Computed values

According to r2SCAN, rhombohedral AuIr3 [R-3m] (-1% biaxial strain in the (0001) plane) has a lattice constant a of 2.729 Å, a lattice constant c of 27.49 Å, a density of 21.73 g/cm³, a mean distance to the nearest neighbour of 2.690 Å, a shortest distance from Ir to its first shell of neighbours of 2.678 Å and a longest distance from Ir to its first shell of neighbours of 2.885 Å. According to MACE-MPA-0 (machine-learned potential), orthorhombic CNRuTi [Pmm2] (remark: doubtful: the cell is unstable against strain in DFT) has a shear modulus (Hill average) of 80.49 GPa, a Young's modulus (Hill average) of 217.5 GPa, a Poisson's ratio (Hill average) of 0.351, a longitudinal speed of sound in a polycrystal of 6.858 km/s, a transverse speed of sound in a polycrystal of 3.285 km/s and an elastic Debye temperature of 515.0 K. At the PBEsol level, In2AlGaAs2Sb2 [Pm] shows a volume of 28.4 Å³/atom. According to SevenNet-l3i5 (machine-learned potential), Sr3Ga3Ge2SbO14 [P321] (+3% biaxial strain in the (0001) plane) has a volume of 14.6 Å³/atom. At the HSE03 level, trigonal Ag2AlLa2Si [P3m1] shows a density of states within about 0.2 eV of the Fermi level of 0.517 states/eV per atom. According to PBEsol, tetragonal ZrS (zirconium monosulfide) [P4/nmm] has a density of states within about 0.2 eV of the Fermi level of 0.589 states/eV per atom and a mean Fermi velocity of 5.716 10⁵ m/s. According to r2SCAN, Sn5Ge4Si3 [Cm] has a volume of 26.9 Å³/atom. At the rVV10 level, γ-indium(II) selenide [R3m] (+3% shear strain between [1-100] and [0001]) (remark: without LO-TO splitting) shows a top optical phonon of 211 cm-1. In the lab, unstrained InSe (gamma (layered), R3m) shows a highest zone-centre phonon of 227 cm⁻¹ (Raman). According to TM, tetragonal GaPdPt2 [P4/mmm] has a volume of 14.6 Å³/atom. According to PBEsol, tetragonal Cu2IrTi [P4/nmm] (remark: doubtful: the cell is unstable against strain in DFT) has an elastic constant C11 of 194.5 GPa, an elastic constant C12 of 227.1 GPa, an elastic constant C13 of 142.3 GPa, an elastic constant C33 of 301.5 GPa and an elastic constant C44 of 81.67 GPa. According to HSE06, tetragonal CdGa2Zr [P4/mmm] has an elastic Debye temperature of 336.1 K. At the PBEsol level, orthorhombic VH (vanadium monohydride) [Cccm] shows a phonon-limited resistivity at 300 K of 12.5 μΩ cm. According to SevenNet-l3i5+D3(BJ) (machine-learned potential), rhombohedral Li2ZrCl6 (lithium hexachlorozirconate) [R-3] has a lowest optical phonon at the zone centre (negative if imaginary) of 80.29 cm⁻¹. According to r2SCAN, Be2Zn2S3Se [Pm] has a density of 3.816 g/cm³, a mean distance to the nearest neighbour of 2.191 Å, a lattice constant a of 5.994 Å, a lattice constant b of 3.651 Å, a lattice constant c of 6.441 Å and a β of the conventional cell of 90.28 °. According to SevenNet-0 (machine-learned potential), Ge2BiSbSe5 [Cm] (+1% uniaxial strain along [100]) has a lowest optical phonon at the zone centre (negative if imaginary) of -82.17 cm⁻¹. According to PBEsol, Ti6MoWCo4 [I4/mmm] has a density of states within about 0.4 eV of the Fermi level of 0.937 states/eV per atom, a shear modulus (Hill average) of 57.09 GPa, a Young's modulus (Hill average) of 155.8 GPa, a highest zone-centre vibration of the computed cell of 327.4 cm⁻¹, an energy of mixing from Ti3WCo2 and Ti3MoCo2 in the P4/mmm structure of 1.800 meV/atom and a Poisson's ratio (Hill average) of 0.364. At the PBEsol level, tetragonal AuCa2 [I4/mmm] (remark: without LO-TO splitting) shows a top optical phonon of 198 cm-1. At the N12 level, rhombohedral LiRhSSe [R3m] shows an energy of formation of -0.63 eV/atom. At the SevenNet-l3i5 (machine-learned potential) level, Al4NP2Sb [P-4m2] shows a shear modulus (Hill average) of 30.31 GPa, a Young's modulus (Hill average) of 80.47 GPa, an elastic constant C11 of 120.4 GPa, an elastic constant C12 of 52.50 GPa, an elastic constant C13 of 65.13 GPa and an elastic constant C33 of 94.60 GPa. According to r2SCAN+D3(BJ)-ATM, Ba2SrSeO6 [Fm-3m] has a theoretical band gap of 3.46 eV. At the PBEsol level, Cu3TaSeS2Te [Cm] shows a longitudinal speed of sound in a polycrystal of 3.604 km/s, a transverse speed of sound in a polycrystal of 2.110 km/s and an elastic Debye temperature of 249.7 K. According to PET-OMat-S (machine-learned potential), trigonal PbS3Sr2 [P-3m1] has a bulk modulus of 49 GPa. At the rVV10 level, rhombohedral Hf3Se5Te [R3] shows an elastic constant C44 of 10.77 GPa and a Poisson's ratio (Hill average) of 0.232. According to PBEsol, tetragonal AsFe5Si [P4/mmm] (-1% biaxial strain in the (001) plane) has a net moment of 1.27 μB/atom. At the r2SCAN+D3(BJ) level, SrTe [P63/mmc] (-2.4% uniaxial strain along [11-20]) shows a theoretical smallest direct gap of 2.352 eV. When unstrained SrTe (Fm-3m) is measured, the smallest direct gap is 3.6 eV (optical spectroscopy). According to r2SCAN, Cs2La2SSe3 [P3m1] (+1.5% biaxial strain in the (0001) plane) has a strain normal to the (0001) plane of -1.032 %. According to PBEsol, tetragonal AlInScTi [I4/mmm] (on the lattice of ZrScInAl) has a density of states within about 0.2 eV of the Fermi level of 0.777 states/eV per atom, a spin polarisation near the Fermi level of -1.61 % and a largest spin moment on one atom of 0.884 μB. At the PET-OMat-S (machine-learned potential) level, tetragonal NiRhTi2 [P4/mmm] shows an elastic constant C44 of 51.02 GPa, a Poisson's ratio (Hill average) of 0.389, a longitudinal speed of sound in a polycrystal of 5.462 km/s, a transverse speed of sound in a polycrystal of 2.331 km/s and an elastic Debye temperature of 323.5 K. According to PBEsol, TiVZn4 [F-43m] (remark: not the ground state) has a net moment of 0.32 μB/atom. At the PBEsol level, Ni2Ga2Ge [P-3m1] shows a phonon-limited resistivity at 300 K of 10.3 μΩ cm. According to r2SCAN, tetragonal BNaO4Ti [I-4] has a volume of 12.6 Å³/atom. According to r2SCAN, Mg3Hf4Zr2 [P-1] (at 4 GPa) has a density of states within about 0.2 eV of the Fermi level of 0.489 states/eV per atom.